Calculations on CoNi2Cu intermetallic (P4mm, tetragonal) with DFT (PBE) yield a magnetic moment of 0.68 μB per atom.

Calculations on L10 FePt (P4/mmm) (-1.6% biaxial strain in the (001) plane) with WC yield a magnetic moment of 1.57 μB per atom. Measurements on unstrained FePt (P4/mmm) find a net moment of 1.7 μB/atom.

Calculations on MnCoNi6 intermetallic (P4/mmm, tetragonal) (+0.8% biaxial strain in the (001) plane) with AM05 yield a magnetic moment of 1.10 μB per atom.

Calculations on FePC (R-3m, rhombohedral) with rev-vdW-DF2 yield a magnetic moment of 0.36 μB per atom.

Calculations on Ca2TiVO6 (calcium titanium vanadium oxide) (P4/mmm, tetragonal) with DFT (PBE) (remark: doubtful) yield a magnetic moment of 0.06 μB per atom.

With DFT (PBEsol), we obtain for Mn2NiAgAl4 (Pmmm) a magnetic moment of 0.50 μB per atom.

With DFT (PBE), we obtain for a sheet of CoPd5Br2 (on the lattice of CoPd5I2) a magnetic moment of 0.52 μB per atom.

Calculations on Co4NiRuCu2 intermetallic (P2/m, monoclinic) with DFT (PBE) yield a magnetic moment of 0.93 μB per atom.

With PBE+U, we obtain for AgFeInF6 (silver iron indium fluoride) (P321, trigonal) a magnetic moment of 0.44 μB per atom.

Calculations on Sr2CoMoO6 (strontium cobalt molybdenum oxide) (Fm-3m, cubic) with LDA+U yield a magnetic moment of 0.30 μB per atom.

Calculations on Cr2O3 (chromium oxide) (R-3c, rhombohedral) with DFT (PBEsol) yield a magnetic moment of 0.00 μB per atom.

Calculations on TaCo intermetallic (Pm-3m, cubic) with SCAN (remark: not the ground state) yield a magnetic moment of 0.93 μB per atom.

With DFT (r2SCAN), we obtain for Sr4Mn2TlO9 (strontium manganese thallium oxide) (Fmm2, orthorhombic) a magnetic moment of 0.44 μB per atom.

Calculations on VCl2 (C2/m) (+4.5% shear strain between [010] and [001]) with DFT (r2SCAN) yield a magnetic moment of 0.00 μB per atom.

With rSCAN, we obtain for H4CoO2Cl2 (C2/m) a magnetic moment of 0.33 μB per atom. In the lab, H4CoO2Cl2 (C2/m) shows a saturation moment per atom of 0.3333 μB (in a saturating field, 4 K, magnetization).

Calculations on LiErTa intermetallic (P6_3/mmc, hexagonal) with DFT (PBE) yield a magnetic moment of 0.83 μB per atom.